DFT results

r2SCAN meta-GGA run on A15 niobium-germanium, +2% biaxial strain in the (110) plane finished: D(E) averaged from about 0.2 eV below to about 0.2 eV above E_F = 1.130 states/eV per atom, E_strain = 7.969 meV/atom, average of the two in-plane principal stresses (tension taken as positive) = 4.458 GPa
DFT (PBE) run on trigonal AgPd2Sb2 (P-3m1), at 2 GPa finished: lattice parameter along the a axis = 3.255 Å, unit cell dimension c = 21.87 Å, theoretical density = 9.336 g/cm^3, mean distance to the closest neighbouring atom = 2.761 Å, average distance from the Pd site to its 12 nearest neighbors = 3.022 Å
MACE-MPA-0 (machine-learned potential) run on orthorhombic CoMnVS4 (Imma) finished: formation enthalpy = -0.6 eV/atom
PET-OMat-S (machine-learned potential) run on SnPbGe2 (Pmm2) finished: mean atomic volume = 25 Å³/atom
SevenNet-0 (machine-learned potential) run on gallium-I (remark: doubtful: it relaxed to a cell whose proportions differ from the given one's by over 8%; without LO-TO splitting) finished: highest phonon wavenumber at q = 0 (without LO–TO splitting) = 183 cm^-1 [experiment: highest zone-centre phonon = 246 cm⁻¹ (Raman scattering)]
r2SCAN+SOC run on monoclinic ordered Sn0.5Ge0.5Se2 (P2/m), +3% biaxial strain in the (100) plane finished: calculated band gap = 0.0 eV
DFT (PBEsol) run on orthorhombic CaMoO3 (Cmcm), -4.5% biaxial strain in the (001) plane finished: lattice parameter along the a axis = 2.782 Å, cell length b = 9.779 Å, unit cell dimension c = 7.584 Å, theoretical density = 5.926 g/cm^3, mean distance to the closest neighbouring atom = 2.055 Å, minimum first-shell coordination distance d_min of Ca = 2.304 Å [experiment: unstrained CaMoO3 (perovskite type, Pnma): density = 5.171 g/cm³ (X-ray cell volume)]
DFT (PBE) run on orthorhombic GeSi4C (Imm2) finished: mean atomic volume = 17 Å³/atom
DFT (PBE) run on cubic SrScIr4 (F-43m) (remark: doubtful: it includes the strain energy of another functional's geometry) finished: formation enthalpy = -0.4 eV/atom
SevenNet-l3i5 (machine-learned potential) run on orthorhombic Fe2PtCo (Pmmm) finished: formation enthalpy = -0.2 eV/atom
DFT (PBEsol) run on monoclinic ordered ZnGe0.5Si0.5N2 (Pc), +1.5% biaxial strain in the (010) plane (remark: doubtful) finished: harmonic mean of the directional hole effective masses = 0.683 mₑ
DFT (PBE) run on tetragonal Pt5HgP (P4/mmm), +2.4% biaxial strain in the (001) plane finished: calculated band gap = 0.0 eV
DFT (PBEsol) run on Ga2Se2Te, sheet (remark: doubtful) finished: vacuum work function = 5.0 eV
DFT-LDA run on monoclinic MoV3Se8 (C2/m), -2.4% biaxial strain in the (001) plane finished: calculated band gap = 0.0 eV
r2SCAN+rVV10 run on monoclinic hafnium trisulfide (P2_1/m) finished: harmonic mean of the directional hole effective masses = 0.676 mₑ
WC run on hexagonal Nb2MoN3 (P-6m2), on the lattice of W2MoN3 finished: calculated band gap = 0.0 eV
DFT (PBEsol) run on cubic Cs2PbSnBr6 (Fm-3m) finished: harmonic mean of the directional hole effective masses = 0.075 mₑ
MACE-MPA-0 (machine-learned potential) run on trigonal ordered AlSe0.5S0.5 (P3m1), P3m1 order with 0% unlike pairs (remark: doubtful: it includes the strain energy of another functional's geometry) finished: relative energy vs. the P-6m2 ordering with 33% heteroatomic pairs = -3.922 meV/atom
Stillinger-Weber (force field) run on rhombohedral ordered Hg0.5Zn0.5S (R3m), -2.4% biaxial strain in the (11-20) plane finished: E_strain = 11.33 meV/atom, average of the two in-plane principal stresses (tension taken as positive) = -3.455 GPa
DFT (PBEsol) run on cubic GeTiO3 (Pm-3m) finished: polycrystalline shear modulus in the Voigt-Reuss-Hill approximation = 88.69 GPa, aggregate Young's modulus Y (VRH) = 231.3 GPa, elastic constant C11 = 344.1 GPa, elastic constant C12 = 123.1 GPa, elastic constant C44 = 76.53 GPa
DFT (PBE) run on TeSe2 (P43212) (remark: without LO-TO splitting) finished: highest phonon wavenumber at q = 0 (without LO–TO splitting) = 193 cm^-1
r2SCAN meta-GGA run on Hf2Zr3C5 (R-3m), on the lattice of Hf2Ta3C5 finished: mean distance to the closest neighbouring atom = 2.259 Å, average distance from the Zr site to its 6 nearest neighbors = 2.273 Å
PET-OMAD-S (machine-learned potential) run on SnCSi (Cm) finished: formation enthalpy = 0.5 eV/atom
r2SCAN meta-GGA run on rhombohedral Ti7CN6 (R-3m), -3.6% uniaxial strain along [1-100] finished: lattice parameter along the a axis = 2.928 Å, unit cell dimension c = 51.97 Å, theoretical density = 5.449 g/cm^3, mean distance to the closest neighbouring atom = 2.082 Å, minimum first-shell coordination distance d_min of C = 2.087 Å, largest C–ligand distance in the first coordination shell = 2.118 Å
r2SCAN meta-GGA run on tetragonal ordered In0.125Ga0.25Al0.625N (P-42m) finished: m_e* = 0.25 mₑ
r2SCAN meta-GGA run on trigonal NbSbCl (P3m1) (remark: doubtful: it includes the strain energy of another functional's geometry) finished: formation enthalpy = -0.6 eV/atom
PET-OMAD-S (machine-learned potential) run on cubic Pt2ZnSn (F-43m), at 16 GPa (remark: without LO-TO splitting) finished: highest phonon wavenumber at q = 0 (without LO–TO splitting) = 197 cm^-1
revTPSS run on cubic Sr2HfGeO6 (Fm-3m) (remark: doubtful: it includes the strain energy of another functional's geometry) finished: formation enthalpy = -2.9 eV/atom
r2SCAN meta-GGA run on Cu2TlSe2 (I4/mmm), +3% uniaxial strain along [100] finished: unit cell dimension c = 14.16 Å, theoretical density = 7.539 g/cm^3, mean distance to the closest neighbouring atom = 2.643 Å, minimum first-shell coordination distance d_min of Se = 2.444 Å, largest Se–ligand distance in the first coordination shell = 2.467 Å, mean transverse strain ε_trans = -0.836 % [experiment: unstrained Cu2TlSe2 (I4/mmm): a = 3.857, c = 14.038 Å]
MACE-MPA-0+D3(BJ) (machine-learned potential) run on SnPtS2Se2 (Pm), +2.4% uniaxial strain along [010], other dimensions held finished: E_strain = 5.325 meV/atom, longitudinal stress in uniaxial tension (+) or compression (−) = 3.180 GPa
PBE+U run on rhombohedral Mg2ZrSiO6 (R3) (remark: doubtful) finished: harmonic mean of the directional hole effective masses = 2.562 mₑ
DFT (PBEsol) run on alpha-quartz beryllium fluoride (P3_121) finished: calculated minimum direct band gap = 8.329 eV